RuZr2Si3 (space group P63/mmc, no. 194) by SevenNet-0 (machine-learned potential) → lowest zone-center optical phonon frequency (negative if imaginary) 65.59 cm-1
Sr3BaO3 (space group Imm2, no. 44), +1% biaxial strain in the (001) plane by HSE06 → distance from strontium to the furthest atom in its first coordination sphere 2.472 Å
Zn3CdCsAs3 (space group Pmm2, no. 25) by r2SCAN (remark: doubtful: the gap is so narrow that the bands may be inverted) → me* 0.22 m₀
RuIr (space group P-3m1, no. 164) by PBEsol → K0 368 GPa
Cd6ZnBa (space group P4/mmm, no. 123), +1% biaxial strain in the (110) plane by PBEsol → D(E) averaged from about 0.2 eV below to about 0.2 eV above EF 0.471 states/eV per atom, E(ε) − E(0) 0.910 meV per atom, mean in-plane stress (negative in compression) 0.591 GPa
HgClI (space group P21/m, no. 11) by r²SCAN+rVV10 → directionally averaged hole effective mass (harmonic mean) 1.154 m₀, arithmetic mean of the Voigt and Reuss shear moduli 5.21 GPa, VRH-averaged elastic modulus E 13.51 GPa, ν (Hill average) 0.297
GaNiLaSi (space group Cmcm, no. 63) by HSE06 → theoretical bandgap 0.00 eV
GaCu2Ni3 (space group Cmmm, no. 65), +3% uniaxial strain along [001] by MS0 → D(E) averaged from about 0.2 eV below to about 0.2 eV above EF 0.585 states/eV per atom
ZnRh5Ni4 (space group P4/mmm, no. 123) by PBEsol+DMFT → highest long-lived on-site d-electron moment in the paramagnetic (PM) phase 0.285 Bohr magnetons, largest instantaneous d-shell moment m_inst 1.266 Bohr magnetons, quasiparticle mass enhancement factor m*/mb 1.519
L10 CoPt (space group P4/mmm), -2.25% biaxial strain in the (001) plane by HSE03 (remark: doubtful) → E(ε) − E(0) 7.270 meV per atom
PdKCsSi2 (space group P-6m2, no. 187) by vdW-DF-C09 → arithmetic mean of the Voigt and Reuss shear moduli 8.18 GPa, VRH-averaged elastic modulus E 21.85 GPa, ν (Hill average) 0.335
cotunnite-type PbF2 by HSE06 → average volume per atom 16.6 A^3/atom [experimental value: volume 15.91 Å³/atom (diffraction)]
La2SmO4Cl (space group P4/mmm, no. 123) by r2SCAN → average volume per atom 18.7 A^3/atom
paramelaconite (Cu4O3), -1.6% biaxial strain in the (110) plane by PBEsol → D(E) averaged from about 0.4 eV below to about 0.4 eV above EF 0.441 states/eV per atom, near-EF spin polarization 2.90 %, max. atomic spin moment ms 0.254 Bohr magnetons [experimental value: Cu4O3 (I41/amd): ordered moment 0.46 μB (for Cu, on Cu²⁺, the only magnetic site, by neutron diffraction, on a natural single crystal)]
NaHCl2 (space group Pnnm, no. 58), +3% uniaxial strain along [010] by LDA → theoretical smallest direct gap 5.130 eV
CsMg2Cu2As3 (space group Pmmm) by r2SCAN → D(E) averaged from about 0.2 eV below to about 0.2 eV above EF 0.476 states/eV per atom
Zn3GeS2Se2 (space group Cmmm, no. 65) by HSE06 (remark: doubtful: it includes the strain energy of another functional's geometry) → formation enthalpy -0.44 eV/atom
cubic TiSrO3 by OFR2 → average volume per atom 11.9 A^3/atom [experimental value: volume 11.91 Å³/atom (diffraction)]
FeZn6 (space group Fm-3m), spins alternating (111) planes by MS-B86bl → D(E) averaged from about 0.4 eV below to about 0.4 eV above EF 0.362 states/eV per atom, max. atomic spin moment ms 1.940 Bohr magnetons
PdNiNa2Cs2Se4 (space group Pmm2, no. 25) by PBEsol → average volume per atom 27.5 A^3/atom
Fe3SiTe2 (space group P63/mmc, no. 194) by HSE03 → net magnetization 1.26 μ_B/atom
MnSnO4 (space group P21/c, no. 14) by r2SCAN → directionally averaged hole effective mass (harmonic mean) 1.682 m₀, max. atomic spin moment ms 2.810 Bohr magnetons
PbPdHf (space group Pnma, no. 62) by PET-OMat-S (machine-learned potential) → formation enthalpy -0.23 eV/atom
Xe (space group P63/mmc, no. 194), at 4 GPa by r²SCAN+D3(BJ) (remark: doubtful) → me* 0.31 m₀